Simulation summary

Fe2P-type palladium silicide by r2SCAN+rVV10 -> volume per atom 14.0 Å^3/atom [observed: volume = 13.94 Å³/atom (diffraction)]
Ti3Sn (Pm-3n) by PBEsol -> bulk elastic modulus 124 GPa